Crystal	Space group	Case	Method	Result	observed
Cd4SnSe2Te3	Imm2	-	PET-OMAD-S (machine-learned potential)	E_f -0.34 eV per atom	-
ordered Mg0.75Hg0.25S0.25Se0.75	Pm	-	r2SCAN	V/N 26.1 Å³/atom	-
TaCo intermetallic	P4/mmm	lattice fixed to that of TaPd	HSE12s	theoretical E_gap 0.00 eV	-
wurtzite InSb	P63mc	-	PBEsol	V/N 34.7 Å³/atom	InSb (F-43m): volume 33.98 Å³/atom (diffraction)